Re4O9Cl8 (P-1): theory against experiment

Volume: calculated: r²SCAN+rVV10 20.55 Å³/atom | lab: 21.64 Å³/atom (diffraction)